Within DFT (r2SCAN), the (001) surface of Pd4GeAs3 in Pm is found to have an E_surf of 0.55 J m-2.

LiPr3Rh3 in Cmcm was studied in DFT (r2SCAN), where its rms electron velocity at the Fermi level equals 3.28 10⁵ m/s, its ħω_p,a equals 2.91 eV, its ωp,b equals 3.30 eV and its c-axis plasma energy ħω_p equals 2.39 eV.

Within the study of a defect (r²SCAN, against HSE06's band edges), a germanium substitutional on arsenic in Mg2Si2As3P in C2 is found to have an energy of formation of the defect with the Fermi energy at the gap centre, in the growth limit that favours it of 1.38 eV and a formation energy of the defect on its preferred site (Fermi level at midgap, most favourable chemical potentials) of 1.38 eV.

Within DFT (r2SCAN), the (22-1) Hf5O2 surface in C2/c is found to have an E_surf of 1.95 J m-2.

Zr2TiN in C2221 was studied in DFT (r2SCAN), where its shear modulus equals 59 GPa and its elastic modulus equals 156 GPa.

Within DFT (r2SCAN), Sn4As3 in R-3m is found to have a bulk modulus B of 50 GPa.

CsZn4As3 in P4/mmm was studied in DFT (r2SCAN), where its mean atomic volume equals 23.3 Å3/atom. Experiment gives it a volume of 23.08 Å³/atom (200 K, diffraction).

CaY5 in Cm was studied in DFT (LDA), where its ΔHf equals 0.04 eV/atom.

Y2AlH2 in Cmcm was studied in DFT (r2SCAN), where its bulk modulus B equals 62 GPa.

A lithium substitutional on zinc in ZnAlPSe in R3m was studied in the study of a defect in HSE06 (with r²SCAN's lattice and size correction), where its HSE06 defect acceptor level above the VBM equals 0.32 eV and its HSE06 trap depth of the deepest defect level, relative to the nearest band edge equals 0.32 eV.

Within DFT (r2SCAN), Ti4BN2 in Cmcm is found to have a shear modulus of 147 GPa and an elastic modulus of 365 GPa.

AuIn15As16 in I-43m was studied in r²SCAN+rVV10, where its shear modulus equals 20 GPa and its elastic modulus equals 55 GPa.

Zr9O2N4 in P-3c1 was studied in DFT (r2SCAN), where its density ρ equals 6.97 g/cm3, its E_hull (compound itself excluded from the hull) equals 29 meV/atom, its cohesive energy of the solid equals 6.90 eV/atom and its D(EF) equals 0.37 per eV per atom.

Mg8Ga16OTe15Se16 in P1 was studied in HSEsol, where its net magnetic moment μ equals 0.00 μ_B/atom.

Within r²SCAN+rVV10, LuMgCuAs2 in P3m1 is found to have a ΔHf of -0.92 eV/atom.

C15 HfFe2 was studied in DFT (r2SCAN), where its density ρ equals 11.16 g/cm3, its E_hull (compound itself excluded from the hull) equals -111 meV/atom, its cohesive energy of the solid equals 5.52 eV/atom and its D(EF) equals 0.47 per eV per atom.

SmCoSi2 in Cmcm was studied in DFT (r2SCAN) (remark: 4f moments left out), where its net magnetic moment μ equals 0.00 μ_B/atom.

The (110) surface of zinc-blende GaN in F-43m was studied in DFT (r2SCAN), where its E_surf equals 2.02 J m-2.

Within DFT (r2SCAN), Zn3WN4 in Pmn2_1 is found to have an ion-clamped dielectric constant (r²SCAN) of 6.33.

Within hybrid DFT (HSE06), KCdAs in P4/nmm is found to have a computed smallest direct gap of 0.83 eV and a computed Eg^SOC of 0.73 eV.

Mg6SiO8 in Fm-3m was studied in DD-RSH-CAM, where its computed DD-RSH-CAM direct–fundamental gap difference Eg,dir − Eg equals 0.02 eV.

the (001) TiCu2 surface in Cmcm was studied in DFT (r2SCAN) (remark: on (001), with the saddle 0.31 eV below the gas), where its r2SCAN NH3(g) dissociative chemisorption barrier equals 0.00 eV.

Within DFT (r2SCAN), CdO in Pm-3m is found to have a density ρ of 8.84 g/cm3, an E_hull (compound itself excluded from the hull) of 424 meV/atom, a cohesive energy of the solid of 2.77 eV/atom and a D(EF) of 0.06 per eV per atom. When CdO (cubic, Fm-3m) is measured, the density is 8150 kg/m³, or 8.15 g/cm³ (298 K). When CdO (rocksalt, Fm-3m) is measured, the cohesive energy is 3.2 eV per atom.

Mg3In2S6 in R3 was studied in DFT (r2SCAN), where its shear modulus equals 17 GPa and its elastic modulus equals 45 GPa.